DFT results

Formula; Space group; System; experiment; Theory; Elastic stiffness constant C33 [GPa]; Elastic stiffness constant C44 [GPa]; Voigt-Reuss-Hill Poisson ratio ν_VRH; Longitudinal acoustic velocity (polycrystalline average) [km s⁻¹]; v_t (polycrystal) [km s⁻¹]; Elastic Debye temperature θ_D [K]
AgMn2Nb3; #123; -; -; r2SCAN; 246.8; 75.94; 0.320; 5.627; 2.897; 387.7
Sn4Ir; #152; -; Debye temperature 255 K (single crystal, calorimetric, low-temperature specific heat); r2SCAN; 174.9; 54.40; 0.273; 4.033; 2.255; 261.5
Ru2CoNiAl4; P4mm; on the lattice of Ru2PtNiAl4; -; r2SCAN; 301.6; 105.7; 0.235; 6.542; 3.848; 537.6
PdIr2Si2; P-3m1; -; -; HSE06; 213.1; 36.14; 0.411; 4.610; 1.794; 249.5
Al2Ni4HfSc; #187; -; -; PBEsol; 214.1; 54.64; 0.327; 5.463; 2.771; 382.7
Ru4PdGa5; P4/mmm; -; -; HSE06; 347.9; 93.13; 0.293; 5.734; 3.104; 431.9
InNi2CuSb; #156; -; -; PBEsol; 214.6; 51.20; 0.323; 4.748; 2.430; 324.7
MgCu6Ge; #123; -; -; PBEsol; 147.8; 76.21; 0.354; 4.846; 2.303; 332.5